crystal  symmetry  case  method  remark  result  measured
alpha-HgS  -  -  DFT-r2SCAN  -  mean atomic volume 25.3 A^3/atom  volume = 23.55 Å³/atom (diffraction)
ZrW$_2$N$_3$  R32  -  DFT-r2SCAN  -  phonon-induced electrical resistivity parallel to the basal plane at room temperature 42.26 μΩ-cm; 300 K lattice-scattering resistivity along c 67.22 μΩ-cm; λ 0.791; electron mean free path at room temperature 3.035 nm  -
ordered Zr$_{0.75}$Ti$_{0.25}$F$_2$  R3m  -  RPA@r2SCAN  -  energy of mixing ΔE$_{mix}$ (reference states: TiF$_2$ and ZrF$_2$, both in space group R3m) 16.81 meV atom⁻¹  -
Ta4NiAl  I422  -  DFT-PBEsol  -  mean atomic volume 16.0 A^3/atom  -
TiAg$_2$  Cmmm  -  rVV10  doubtful: it includes the strain energy of another functional's geometry  ΔH$_f$ 0.18 eV/atom  -
Mn$_2$OSe  I-42d  -  DFT-r2SCAN  not the ground state  ΔH$_f$ -1.30 eV/atom  -
ordered Cs$_2$Si$_{0.5}$Ge$_{0.5}$S$_3$  Cm  -  optB88-vdW  -  energy of mixing ΔE$_{mix}$ (reference states: Cs$_2$SiS$_3$ and Cs$_2$GeS$_3$, both in space group C2/m) 0.788 meV atom⁻¹  -
1T-HfSe$_2$  -  -3.6% biaxial strain parallel to (0001)  r2SCAN+D3(BJ)  -  lowest zone-centre optic mode frequency (negative when imaginary) 103.1 cm⁻¹; directionally averaged lattice thermal conductivity κ$_L$ at room temperature 11.57 W m-1 K-1; lattice thermal conductivity κ$_⊥$ (normal to c) at room temperature 16.42 W m-1 K-1; κ$_l$,avg (300 K, no isotope scattering) 11.75 W m-1 K-1  -
NbVB$_8$  C2/m  P = 6 GPa  DFT-PBEsol  -  lowest zone-centre optic mode frequency (negative when imaginary) 239.5 cm⁻¹  -
BaLaZn2Ge2  P-3m1  -  rMS-RPBEl  -  mean density of states in a window of roughly ±0.2 eV centred on E$_F$ 0.551 states/eV per atom  -
ReFeB$_2$  Amm2  -  SevenNet-l3i5 (machine-learned potential)  -  mean atomic volume 9.2 A^3/atom  -
YCu4Al2  I4/mmm  -  DFT-PBEsol  -  incompressibility 121 GPa  -
Ir$_3$Ga$_2$Al  P4/mmm  +1.5% biaxial strain parallel to (001)  DFT-HSE06  -  mean atomic volume 13.9 A^3/atom  -
Nb2CrMn  Fm-3m  -  DFT-PBEsol  -  mean atomic volume 14.1 A^3/atom  -
V2Pb  I4/mmm  on the lattice of Ta2Pb  DFT-HSE06  without LO-TO splitting  top zone-centre optical mode 190 cm⁻¹  -
SrCaCdTeO$_6$  Cm  -  HSEsol+SOC  -  mean atomic volume 13.0 A^3/atom  -